Task: estimate the r2SCAN result for RuPb₂ [I4/mcm, no. 140].
Answer: lattice constant a 6.642 Å, lattice constant c 5.931 Å, density 13.09 g/cm³, mean distance to the nearest neighbour 2.886 Å, shortest distance from Ru to its first shell of neighbours 2.886 Å and longest distance from Ru to its first shell of neighbours 2.966 Å

Q: What does PBEsol give for Pb₂SnSTe₂ [Cm, no. 8]?
A: The lattice constant a is 7.603 Å, the lattice constant b is 4.390 Å, the lattice constant c is 10.73 Å, the density is 7.607 g/cm³, the mean distance to the nearest neighbour is 3.056 Å and the mean distance from S to its 6 nearest neighbours is 2.952 Å.

Task: estimate the r2SCAN result for Ti2In [Cmcm] (-1.5% biaxial strain in the (001) plane).
Answer: lattice constant a 3.086 Å, lattice constant b 14.33 Å, lattice constant c 4.876 Å, density 6.484 g/cm³, mean distance to the nearest neighbour 2.772 Å and shortest distance from In to its first shell of neighbours 2.839 Å

Q: What does HSE06 give for TlSbF₄ [C2, no. 5]?
A: The lattice constant a is 7.867 Å, the lattice constant b is 5.241 Å, the lattice constant c is 6.599 Å, the density is 5.100 g/cm³, the mean distance to the nearest neighbour is 2.111 Å and the β of the conventional cell is 105.7 °.

Task: estimate the HSE06 result for hexagonal perovskite Ba₅Ta₄O₁₅ ([11̄00] axis strained uniaxially by -0.8%).
Answer: lattice constant a 5.759 Å, lattice constant c 11.89 Å, density 7.987 g/cm³, mean distance to the nearest neighbour 2.087 Å, shortest distance from Ta to its first shell of neighbours 1.845 Å and longest distance from Ta to its first shell of neighbours 2.075 Å
In the lab, unstrained Ba5Ta4O15 (P-3m1) shows a = 5.776, c = 11.82 Å (diffraction).

Task: estimate the r2SCAN result for ZrMo₂SiC₄ [P3m1, no. 156].
Answer: lattice constant a 3.429 Å, lattice constant c 10.13 Å, density 5.784 g/cm³ and mean distance to the nearest neighbour 1.984 Å

Q: What does HSE06 give for tetragonal silver indium selenide (+0.5% biaxial strain parallel to (110))?
A: The lattice constant a is 6.169 Å, the lattice constant c is 11.95 Å, the density is 5.558 g/cm³, the mean distance to the nearest neighbour is 2.625 Å, the shortest distance from Ag to its first shell of neighbours is 2.678 Å and the longest distance from Ag to its first shell of neighbours is 2.682 Å.
Measurements on unstrained AgInSe2 (chalcopyrite, I-42d) find a = 6.102, c = 11.69 Å (298 K) and a density of 5.81 g/cm³ (X-ray).

Q: What does r2SCAN give for Li2PtO3 [C2/m] (at 5 GPa)?
A: The lattice constant a is 5.141 Å, the lattice constant b is 8.894 Å, the lattice constant c is 4.980 Å, the density is 7.983 g/cm³, the mean distance to the nearest neighbour is 2.039 Å and the shortest distance from O to its first shell of neighbours is 2.016 Å.
When Li2PtO3 (C2/m) is measured, a = 5.184 Å (on the paper's own axes).

Q: What does r²SCAN+rVV10 give for CrGa₂S₄ [P3̄m1, no. 164]?
A: The lattice constant a is 3.667 Å, the lattice constant c is 12.15 Å, the density is 3.753 g/cm³, the mean distance to the nearest neighbour is 2.296 Å, the shortest distance from Cr to its first shell of neighbours is 2.478 Å and the longest distance from Cr to its first shell of neighbours is 2.478 Å.
When CrGa2S4 (spinel, Fd-3m) is measured, the density is 4.31 g/cm³ (X-ray density).

Task: estimate the r2SCAN result for MgIn₂GeN₄ [I4̄2m, no. 121].
Answer: lattice constant a 4.838 Å, lattice constant c 9.295 Å, density 5.840 g/cm³ and mean distance to the nearest neighbour 1.976 Å

Q: What does r2SCAN give for MgLa₂ [P4/mmm, no. 123]?
A: The lattice constant a is 3.913 Å, the lattice constant c is 13.16 Å, the density is 4.980 g/cm³ and the mean distance to the nearest neighbour is 3.479 Å.

Task: estimate the r2SCAN result for LaPbO₂Br [I4mm, no. 107].
Answer: lattice constant a 4.102 Å, lattice constant c 13.28 Å, density 6.808 g/cm³, mean distance to the nearest neighbour 2.564 Å and mean distance from Pb to its 4 nearest neighbours 2.377 Å